[PBEsol] IrCuCdGa (space group I-4m2): density of electronic states g(E) within roughly 0.2 eV on either side of the Fermi level = 0.351 states/eV per atom, average v_F = 6.758 10⁵ m/s
[r²SCAN] UAsTe (space group P4/nmm): V/N = 26.2 Å^3/atom; vs experiment: volume 25.36 Å³/atom (diffraction)
[PBEsol] ScInGaAlO6 (space group R3): bulk modulus K = 144 GPa
[r²SCAN] MnBi2AlO6 (space group R3): min. optical phonon freq. at Γ (imag. as negative) = -742.1 cm^-1